Computed values

We ran r²SCAN on FeB (iron monoboride) (space group #63) and found that its max. atomic moment is 1.99 μB, its saturation magnetic polarisation Js is 1.39 T, its spin polarization ratio at the Fermi energy (absolute value) is 48 % and its ferromagnetic stabilization energy relative to the lowest competing magnetic order is 40 meV per magnetic atom. Experimentally, FeB (FeB type, Pnma) has a saturation moment per atom of 0.56 μB (bulk magnetic measurements). Experimentally, FeB (Pnma) has an ordered moment of 1.1 μB (for Fe, 4 K, magnetisation).